Compound & Symmetry & Case & measured & Theory & Remark & Result \\
\hline
zinc monoselenide & - & biaxially strained by -1% in the (001) plane & unstrained ZnSe (F-43m): volume = 22.55 Å³/atom (diffraction) & MACE-MPA-0 (machine-learned potential) & - & volume 23.5 Å³/atom \\
Ti3VCN3 & P4mm & - & - & PBEsol & - & formation energy -1.51 eV/atom \\
zinc silicon nitride & R3m & biaxially strained by -3% in the (0001) plane & - & PBEsol & - & elastic constant C33 432.8 GPa; elastic constant C44 74.38 GPa; energy relative to the unstrained cell 26.40 meV/atom; mean in-plane stress, positive in tension -13.44 GPa; Poisson's ratio (Hill average) 0.308; longitudinal speed of sound in a polycrystal 8.316 km/s \\
Ta3NbRu4Sb4 & P-43m & - & - & PBEsol & - & electron effective mass 0.30 m_e \\
delafossite AgInO2 & R-3m & +1.2% biaxial strain in the (0001) plane & - & PBEsol & doubtful: the gap is so narrow that the bands may be inverted & hole mass (harmonic mean over directions) 1.420 m_e \\
CuRh3 & Pm-3m & - & - & PBEsol & - & formation energy 0.12 eV/atom \\
Ti2AlC MAX phase & P63/mmc & - & resistivity = 40 μΩ cm (ceramic), resistivity = 39 μΩ cm (300 K) & r²SCAN & - & resistivity from phonons at 300 K (in the basal plane) 8.400 μΩ cm; resistivity from phonons at 300 K (along c) 32.26 μΩ cm; electron-phonon coupling constant λ 0.162; electrons' mean free path at 300 K 15.66 nm \\
TiCu2Al & Fm-3m & at 8 GPa & TiCu2Al (Fm-3m) at ambient pressure: volume = 13.66 Å³/atom (diffraction) & LDA & - & volume 12.2 Å³/atom \\
O3-lithium cobalt dioxide & - & - & density = 5.05 g/cm³ (layered rhombohedral), a = 2.82, c = 14.06 Å (layered) & PBEsol & - & density 5.149 g/cm³; mean distance to the nearest neighbour 1.951 Å; lattice constant a 2.815 Å; lattice constant c 13.80 Å; mean distance from the Co site to its 6 nearest neighbours 1.908 Å \\
CsAu3S2 & P-3m1 & - & volume = 28.11 Å³/atom (diffraction) & PBEsol & - & volume 28.6 Å³/atom \\
C & R-3m & -4.5% biaxial strain in the (0001) plane & unstrained C (Fd-3m): volume = 5.67 Å³/atom (303 K, diffraction) & GFN1-xTB (tight binding) & - & volume 7.9 Å³/atom \\
In2AlN3 & P-3m1 & - & - & PBEsol & - & lowest optical phonon at the zone centre (negative if imaginary) 112.6 cm⁻¹; mean lattice thermal conductivity at 300 K 7.541 W/(m K); lattice thermal conductivity across the c axis at 300 K 7.402 W/(m K); lattice thermal conductivity along the c axis at 300 K 7.821 W/(m K); mean lattice thermal conductivity at 300 K with a single isotope of each element 7.546 W/(m K) \\
ScGaAl2N4 & P-42m & - & - & MACE-MPA-0 (machine-learned potential) & - & bulk modulus 174 GPa \\
zinc-blende SiGe & F-43m & - & Si0.5Ge0.5 (alloy, amorphous): optical gap = 1.43 eV (film, hydrogenated a-Si,Ge:H, about 50 at.% Ge, magnetron sputtered, Tauc plot) & WC & - & calculated band gap 0.46 eV \\
anti-CdCl2-type Cs2O & R-3m & at 1.5 GPa & - & PET-OMAD-S (machine-learned potential) & - & shear modulus (Hill average) 13.45 GPa; Young's modulus (Hill average) 32.43 GPa; elastic constant C11 32.23 GPa; elastic constant C12 8.62 GPa; elastic constant C13 10.76 GPa; elastic constant C33 42.42 GPa \\
Hf2Au & I4/mmm & biaxially strained by +0.8% in the (001) plane & - & r²SCAN & - & density of states within about 0.2 eV of the Fermi level 0.324 states/eV per atom; mean Fermi velocity 5.231 10⁵ m/s; Drude plasma energy (mean over directions) 3.732 eV; Drude plasma energy (in the basal plane) 4.011 eV; Drude plasma energy (along c) 3.098 eV; resistivity times mean free path, ρλ (mean over directions) 22.43 10⁻¹⁶ Ω m² \\